DFT results

Crystal	Symmetry	System	Theory	Remark	Result	experimental value
KVS2O8	R-3	-	SCAN+rVV10	-	calculated width of the largest electronic gap close to EF 1.536 eV; calculated HOMO-LUMO energy gap ΔEHL 1.221 eV	-
K2MoO2S2 (potassium dioxodithiomolybdate)	C2/c, no. 15	antimony on the sulfur site, 1 out of 8	DSH	doubtful: a missing or small moment may come from starting with too little spin, or none	calculated width of the largest electronic gap close to EF 1.015 eV; calculated HOMO-LUMO energy gap ΔEHL 0.000 eV; net spin magnetic moment per cell 0.000 μ_B; largest atomic spin magnetic moment 0.000 μ_B	-
ScGaAlN3	P63mc, no. 186	-	hybrid DFT (HSE06)	-	calculated width of the largest electronic gap close to EF 4.171 eV; calculated HOMO-LUMO energy gap ΔEHL 4.171 eV	-
Li2CrF6	P42/mnm	-	LDA+U	doubtful	calculated width of the largest electronic gap close to EF 1.430 eV	-
rhombohedral lanthanum aluminium oxide	-	ruthenium on the aluminum site, doped with 25% ruthenium	SCAN	-	calculated width of the largest electronic gap close to EF 1.794 eV; calculated HOMO-LUMO energy gap ΔEHL 0.447 eV	undoped LaAlO3 (R-3c): band gap = 5.6 eV (single crystal, optical measurement)
GaAl2BN4	I-4, no. 82	-	DD-r²SCANH	-	calculated width of the largest electronic gap close to EF 5.154 eV; calculated HOMO-LUMO energy gap ΔEHL 5.154 eV	-
Pb7SSe5Te	Cm, no. 8	neutral vacancy on the lead sublattice (site 5 of 7), supercell size: 42 atoms	DFT (r2SCAN)	-	calculated width of the largest electronic gap close to EF 0.850 eV; calculated HOMO-LUMO energy gap ΔEHL 0.000 eV	-
K4H2ClBr	P2/m, no. 10	-	HSE12	-	calculated width of the largest electronic gap close to EF 5.029 eV; calculated HOMO-LUMO energy gap ΔEHL 5.029 eV	-
kusachiite (bismuth cuprate)	-	antimony on the bismuth site, 1 out of 8	r²SCANh	not the ground state	calculated width of the largest electronic gap close to EF 1.976 eV; calculated HOMO-LUMO energy gap ΔEHL 1.976 eV; net spin magnetic moment per cell 4 μ_B; largest atomic spin magnetic moment 0.689 μ_B	undoped Bi2CuO4 (P4/ncc): band gap = 1.48 eV
AgCd2GaS4	Pmn21, no. 31	tellurium on the sulfur site (site 3 of 3), 1 out of 16	HISS	-	calculated width of the largest electronic gap close to EF 2.524 eV; calculated HOMO-LUMO energy gap ΔEHL 2.524 eV	undoped AgCd2GaS4 (Pmn21): band gap = 2.15 eV (300 K)
Mg3ZnSi2O8	P-3m1, no. 164	germanium on the silicon site, 1 out of 6	hybrid DFT (HSE06)	-	calculated width of the largest electronic gap close to EF 5.785 eV; calculated HOMO-LUMO energy gap ΔEHL 5.785 eV	-
Bi2SSe2	-	2D slab	WC	-	calculated width of the largest electronic gap close to EF 0.922 eV; calculated HOMO-LUMO energy gap ΔEHL 0.922 eV	-
YScGe2O7	C2, no. 5	-	hybrid DFT (HSE06)	-	calculated width of the largest electronic gap close to EF 6.020 eV; calculated HOMO-LUMO energy gap ΔEHL 6.020 eV	-
Y2C3N6	C2/m	-	RS-DDH	-	calculated width of the largest electronic gap close to EF 4.193 eV; calculated HOMO-LUMO energy gap ΔEHL 4.193 eV	-
SrTe2	Pnma, no. 62	selenium on the tellurium site (8-fold site), doped with 12.5% selenium	hybrid DFT (HSE06)	-	calculated width of the largest electronic gap close to EF 0.693 eV; calculated HOMO-LUMO energy gap ΔEHL 0.693 eV	-
BaSrSe2O6	R-3, no. 148	antimony on the selenium site, 1 out of 8	DFT (LDA)	-	calculated width of the largest electronic gap close to EF 3.018 eV; calculated HOMO-LUMO energy gap ΔEHL 0.397 eV	-
MgZn7S4Se4	P3m1, no. 156	neutral interstitial lithium atom, supercell size: 48 atoms	hybrid DFT (HSE06)	-	calculated width of the largest electronic gap close to EF 2.028 eV; calculated HOMO-LUMO energy gap ΔEHL 0.000 eV	-
monoclinic Ba2BiTaO6	-	ruthenium on the bismuth site, 1 out of 4	vdW-DF-cx	doubtful	calculated width of the largest electronic gap close to EF 0.609 eV	Ba2BiTaO6 (R-3): band gap = 3.2 eV (film, 40 nm, optical absorption)
SnGe2Si7	P1	-	HSEsol	doubtful	calculated width of the largest electronic gap close to EF 0.927 eV; calculated HOMO-LUMO energy gap ΔEHL 0.927 eV	-
GaS2	P-1, no. 2	cadmium on the gallium site, 1 out of 12	DFT (LDA)	-	calculated width of the largest electronic gap close to EF 0.594 eV; calculated HOMO-LUMO energy gap ΔEHL 0.049 eV	-
tetragonal lead(II) titanate	-	platinum on the titanium site, 1 out of 6	PBE0-1/3	-	calculated width of the largest electronic gap close to EF 4.697 eV; calculated HOMO-LUMO energy gap ΔEHL 4.697 eV	-
InGaAl2Sb4	I-4, no. 82	thallium on the indium site, 1 out of 5	HSE12s	-	calculated width of the largest electronic gap close to EF 1.277 eV; calculated HOMO-LUMO energy gap ΔEHL 1.277 eV	-
BaPbZr2O6	Cm, no. 8	-	r²SCAN+rVV10	-	calculated width of the largest electronic gap close to EF 3.966 eV; calculated HOMO-LUMO energy gap ΔEHL 3.966 eV	-
ScBi3O6	P21/c, no. 14	neutral vacancy on the oxygen sublattice (site 1 of 3), supercell size: 40 atoms	r²SCAN+rVV10	-	calculated width of the largest electronic gap close to EF 1.700 eV; calculated HOMO-LUMO energy gap ΔEHL 1.700 eV	-
CdSe (cadmium(II) selenide)	Pmmn, no. 59	-	DFT (r2SCAN)	-	calculated width of the largest electronic gap close to EF 1.135 eV; calculated HOMO-LUMO energy gap ΔEHL 1.135 eV	CdSe (phase not stated): band gap = 1.74 eV (bulk, direct)
BaI2O6	C2/c, no. 15	sulfur on the oxygen site (site 3 of 3), 1 out of 24	hybrid DFT (HSE06)	-	calculated width of the largest electronic gap close to EF 4.074 eV; calculated HOMO-LUMO energy gap ΔEHL 4.074 eV	-
Cs4Au2AsBi	Amm2, no. 38	neutral interstitial lithium atom, supercell size: 32 atoms	hybrid DFT (HSE06)	-	calculated width of the largest electronic gap close to EF 1.058 eV; calculated HOMO-LUMO energy gap ΔEHL 0.000 eV	-
SnGeSi4N8	I-4	-	GW (G₀W₀@r²SCAN)	-	calculated width of the largest electronic gap close to EF 4.565 eV; calculated HOMO-LUMO energy gap ΔEHL 4.565 eV	-
BaMg2Sb2	I4/mmm, no. 139	calcium on the magnesium site, 1 out of 18	DFT-PBEsol	-	calculated width of the largest electronic gap close to EF 0.211 eV; calculated HOMO-LUMO energy gap ΔEHL 0.211 eV	-
breyite (monocalcium silicate)	-	-	GW (G₀W₀@r²SCAN)	-	calculated width of the largest electronic gap close to EF 7.370 eV; calculated HOMO-LUMO energy gap ΔEHL 7.370 eV	-
Cd2HgSeTe2	P3m1, no. 156	neutral vacancy on the mercury sublattice (site 1 of 2), supercell size: 36 atoms	hybrid DFT (HSE06)	-	calculated width of the largest electronic gap close to EF 0.327 eV; calculated HOMO-LUMO energy gap ΔEHL 0.000 eV; largest atomic spin magnetic moment 0.000 μ_B	-
In5Al3P3As5	Pm, no. 6	-	HISS	-	calculated width of the largest electronic gap close to EF 2.027 eV; calculated HOMO-LUMO energy gap ΔEHL 2.027 eV	-